Computed values

When Pb3MgHg2Te6 (Cmmm) (at 4 GPa) is calculated with DFT-PBEsol, the DOS within ~0.4 eV of EF is 0.277 states/eV per atom.

When MgZr6Al (Cmmm) (P4/mmm order) is calculated with DFT-PBEsol, the DOS within ~0.4 eV of EF is 0.923 states/eV per atom.

When Rh2AgGe (P4/mmm) (P4/mmm order with 33% unlike pairs) is calculated with HISS+SOC, the DOS within ~0.4 eV of EF is 0.295 states/eV per atom.

We ran DFT-r2SCAN on AuCu2GaS4 (P1) and found that its DOS within ~0.4 eV of EF is 0.580 states/eV per atom and its relative energy vs. I-42m ordering is 2.626 meV per atom.

When Mn4NO (I41md) is calculated with optB86b-vdW (remark: not the ground state), the DOS within ~0.4 eV of EF is 0.981 states/eV per atom, the spin polarisation of the electronic states near the Fermi level is 3.79 % and the maximum site-projected spin moment is 2.449 Bohr magnetons.

In the lab, Fe (Im-3m) shows an ordered moment of 2.2 μB (for Fe, polarized neutron diffraction). When bcc Fe (spin spiral, turn angle 120°) is calculated with AM05, the DOS within ~0.4 eV of EF is 1.247 states/eV per atom, the maximum site-projected spin moment is 1.913 Bohr magnetons and the relative energy ΔE (FM start = 0) is 135.4 meV per Fe atom.

When Ag2NiRhAl2 (P4mm) (at 5 GPa) is calculated with DFT-r2SCAN, the DOS within ~0.4 eV of EF is 0.560 states/eV per atom.

When Mo10B4AsP (I422) (-1% uniaxial strain along [100]) is calculated with DFT-PBEsol, the DOS within ~0.4 eV of EF is 0.655 states/eV per atom, the strain-induced change in total energy is 1.304 meV per atom and the uniaxial normal stress (compression negative) is -3.369 GPa.

When Hf3GeC2 (P63/mmc) is calculated with DFT-r2SCAN, the DOS within ~0.4 eV of EF is 0.258 states/eV per atom.

When CoF2 (rutile, P42/mnm) is measured, the ordered moment is 2.57 μB (powder, for Co, neutron diffraction). When CoF2 (Pa-3) (spins tetrahedral) is calculated with DFT-PBEsol, the DOS within ~0.4 eV of EF is 1.306 states/eV per atom and the maximum site-projected spin moment is 2.583 Bohr magnetons.

We ran DFT (LDA) on Nb2MoAl (Pm-3m) and found that its DOS within ~0.4 eV of EF is 0.814 states/eV per atom.

We ran DFT-PBEsol on MoCo3 (R-3m) (on the lattice of TaCo3) and found that its DOS within ~0.4 eV of EF is 0.982 states/eV per atom, its spin polarisation of the electronic states near the Fermi level is -4.91 % and its maximum site-projected spin moment is 0.392 Bohr magnetons.